First-principles data

Cu2GeTe3 (copper germanium telluride) (Pm) by rev-vdW-DF2 → atomic volume 24 Å³ per atom
Y2SiCl2 (R-3m) by r²SCAN+rVV10 → formation enthalpy -1.9 eV/atom
Y2HfO5 (Cmcm) by HSE06 hybrid DFT → atomic volume 15 Å³ per atom
CuPd2LiH (P4/mmm) by DFT (PBEsol) → intrinsic (phonon-limited) resistivity along the easy transport direction at 300 K 5.88 micro-ohm cm, ρ_max/ρ_min over crystal directions 1.70, resistivity due to phonon scattering at 77 K, calculated with Ziman's formula 0.79 micro-ohm cm, temperature coefficient of resistivity (TCR) due to electron-phonon scattering at 300 K 0.50 % per K, electron mean free time in the Drude model at 300 K 19.3 fs, plasma frequency (PBEsol) 5.60 eV
ZrLi2P2 (P-3m1) by HSE06 hybrid DFT → computed band gap 0.1 eV
PbHfO3 (Pbam) by r2SCAN meta-GGA → atomic volume 14 Å³ per atom [lab value: volume = 14.10 Å³/atom (100 K, diffraction)]
KBrF2 (R-3m) by HSE06 hybrid DFT → formation enthalpy -1.8 eV/atom
Be2SiO4 (beryllium orthosilicate) (R-3), temperature: 300, bands: hse06, carriers: holes, doping: 19 by strained cells' stresses (r²SCAN) → longitudinal elastic constant supplied to AMSET 329 GPa
YP12I3 (P21/m) by r²SCAN+rVV10 → computed band gap 0.1 eV
PbPt5Si (P4/mmm) by linear response in r²SCAN → EPC constant λ calculated with r2SCAN 0.17
Pd8CoHo (P4/m) by a learned potential, at 300 K with vibrations, on a structure that the potential relaxed and DFT didn't → MLIP atomic volume at 300 K with phonon contributions 15.45 Å³ per atom
Ni2SiP (Pmn21), wavelength: 633, thickness: 10 by PBEsol, from the optical spectrum → Drude plasma frequency 4.89 eV
SrCs2Br4 (I4/mmm) by r²SCAN+rVV10 → atomic volume 44 Å³ per atom
Y4PbGe3O14 (R-3m) by r²SCAN, averaged at 300 K → average hole effective mass 1.93 m_0
Al2MoNb5Zr4 (Amm2) by r2SCAN meta-GGA (remark: the magnetic order is undecided) → magnetic moment per atom 0.1 μ_B/atom
PtY2 (Pnma) by r2SCAN meta-GGA → root mean square Fermi velocity 2.51 10⁵ m/s
Be2Li2AsP (P4/nmm) by r2SCAN meta-GGA → magnetic moment per atom 0.0 μ_B/atom
ReOsRbO8 (I-4) by r2SCAN meta-GGA (remark: without LO-TO splitting) → top zone-centre optical mode 1023 1/cm
ScAgSe2 (R-3m) by HSE06 hybrid DFT → computed minimum direct band gap 2.51 eV
KGeP (R3m) by r²SCAN+rVV10 → magnetic moment per atom 0.0 μ_B/atom
La3O4Br (P4/mmm) by r2SCAN meta-GGA → formation enthalpy -3.5 eV/atom
YbIrH3 (Pm-3m) by r2SCAN meta-GGA → magnetic moment per atom 0.0 μ_B/atom
SbOF3 (P-1) by r²SCAN+rVV10 → computed band gap 3.2 eV
BeB2C2 (Pmmn) by a learned potential, quasi-harmonic to first order, on a structure that the potential relaxed and DFT didn't → thermal expansion coefficient along the c axis at 300 K from a machine-learned potential 1.2 ppm/K